DFT results

| formula | space group | case | theory | result | observed |
|---|---|---|---|---|---|
| LiNbCl6 | R3 | - | r2SCAN+rVV10 | density 2.73 g/cm³; energy above competing phases 2 meV/atom; cohesive energy 3.75 eV/atom | - |
| CrRu3Si3Te | #146 | without spin polarization | r2SCAN | volume 14.2 Å³/atom | - |
| Bi3Al2Te3I2Br7 | Cm | - | rev-vdW-DF2 | computed band gap 1.48 eV | - |
| Hf2OSe3 | P21/m | - | r2SCAN+rVV10 | density 7.22 g/cm³; energy above competing phases 100 meV/atom; cohesive energy 6.08 eV/atom | - |
| Cu3BS3 | #9 | - | HSE06 | computed band gap 2.52 eV | - |
| Sr2MnFeO6 | #12 | - | r2SCAN | volume 11.8 Å³/atom | - |
| SrMgMn3Te5 | C2221 | - | r2SCAN | volume 27.6 Å³/atom | - |
| SrCaSi | #216 | - | r2SCAN+rVV10 | net magnetic moment 0.00 μB/atom | - |
| γ-Si3N4 | Fd-3m | - | r2SCAN | density 4.03 g/cm³; energy above competing phases 161 meV/atom; cohesive energy 5.86 eV/atom | density 3.93 g/cm³ (cubic spinel, approximate, high-pressure phase metastable at ambient pressure); Si3N4 (hexagonal): cohesive energy 5.93 eV per atom (atomization energy from thermochemical data at 298 K) |
| U4ON3 | #221 | - | r2SCAN | mass that the first step takes up as Fe 23.5 % | - |
| NdAlO3 | #167 | - | PBE | density 6.68 g/cm³; energy above competing phases -29 meV/atom | density 7030 kg/m³ |
| Rb6TaNbSe8 | #216 | - | HSE06 | computed band gap 3.44 eV | - |
| RuPd2 | #129 | - | PBE | formation energy 0.03 eV/atom | - |
| SrCu2S2 | I4/mmm | - | HSEsol | formation energy -1.11 eV/atom | - |
| CsH2P3O9 | P1 | - | r2SCAN | computed band gap 6.22 eV | - |
| RbMo3Te3 | #176 | - | r2SCAN+rVV10 | density 6.50 g/cm³; energy above competing phases -90 meV/atom; cohesive energy 4.35 eV/atom | - |
| Ag2HgP2 | #63 | - | r2SCAN+rVV10 | density 7.45 g/cm³; cohesive energy 2.83 eV/atom | - |
| PrFe4Si2 | #65 | - | PBE | density 6.78 g/cm³; energy above competing phases 76 meV/atom; states at Fermi level 0.94 per eV per atom | - |
| Rb2Ba3O3F2 | #139 | - | r2SCAN | net magnetic moment 0.00 μB/atom | - |
| Os6GaB3 | P-6m2 | - | r2SCAN | net magnetic moment 0.00 μB/atom | - |
| NaBiV2O6 | #107 | - | PBEsol | net magnetic moment 0.00 μB/atom | - |
| MgI2 | P-3m1 | - | PBE | volume 40.1 Å³/atom | volume 34.18 Å³/atom (150 K, diffraction) |
| LiIr3 | #194 | - | r2SCAN | net magnetic moment 0.30 μB/atom | - |
| Bi2O2IBr | P4/nmm | - | HSE06+D3 | formation energy -1.08 eV/atom | - |
| BaPd2H | #227 | - | r2SCAN | density 8.08 g/cm³; cohesive energy 3.66 eV/atom; states at Fermi level 0.128 per eV per atom | - |
| Tl4(SeO3)(SeO4) | #8 | - | r2SCAN+rVV10 | shear modulus 9.3 GPa; Young's modulus 25.2 GPa | - |
| VFe2B | Fm-3m | - | PBE | net magnetic moment 0.00 μB/atom | - |
| delta′-Ti2N | I41/amd | - | r2SCAN | shear modulus 114.7 GPa; Young's modulus 287 GPa | - |
| CoNiBe2 | P4/mmm | - | r2SCAN | formation energy -0.35 eV/atom | - |
| LuOF | #74 | - | r2SCAN | computed least direct gap 3.55 eV | - |
| Ba2CrO3 | #71 | - | r2SCAN | volume 17.3 Å³/atom | - |
| NaAsS2 | #14 | - | r2SCAN | volume 23.6 Å³/atom | volume 23.13 Å³/atom (diffraction) |